Crystal & Space group & lab value & Functional & Remark & Enthalpy of formation [eV per atom] \\
\hline
rhombohedral BiLi$_2$Rb & R3m & - & WC & - & -0.51 \\
BaSbO3 & R-3 & - & DFT (LDA) & - & -2.44 \\
tetragonal Cu$_4$RhPtMg$_2$ & I4/mmm & - & DFT-r2SCAN & - & -0.29 \\
Cs2Zn2SnTe4 & C2/m & - & MS0 & - & -0.66 \\
chalcopyrite ZnSiSb$_2$ & - & - & LAK & doubtful: it includes the strain energy of another functional's geometry & -0.03 \\
BiSO & I4/mmm & - & DFT-HSE06 & doubtful: it includes the strain energy of another functional's geometry & -0.76 \\
MgLuPdAg & F-43m & - & DFT-HSE06 & doubtful: it includes the strain energy of another functional's geometry & -0.60 \\
monoclinic Pt$_2$Zr$_2$S$_2$Te$_3$Se$_3$ & Cm & - & DFT-PBEsol & doubtful: it includes the strain energy of another functional's geometry & -0.74 \\
rhombohedral AuBa$_2$As & R3m & - & MACE-MPA-0 (machine-learned potential) & - & -0.89 \\
Ti2WCu & Fm-3m & - & r2SCAN+rVV10 & - & -0.01 \\
ZrPt2S5Se & P3m1 & - & DFT (LDA) & doubtful: it includes the strain energy of another functional's geometry & -0.86 \\
tetragonal CdCu$_2$GeTe$_4$ & I-42m & - & PET-OMAD-S (machine-learned potential) & - & -0.12 \\
hexagonal WSe$_2$ (tungsten diselenide) & P6$_3$mc & WSe2 (P63/mmc): formation enthalpy -185.3 kJ/mol (298 K) & r2SCAN+D3(BJ)-ATM & - & -0.62 \\
hexagonal MgSi$_5$ & P-6m2 & - & mBEEF & - & 0.64 \\
Hf4W & I4/m & - & PET-OMat-S (machine-learned potential) & - & 0.08 \\
hexagonal Ga$_3$PtPd$_2$Mg$_3$ & P-62m & - & OFR2 & doubtful: it includes the strain energy of another functional's geometry & -0.59 \\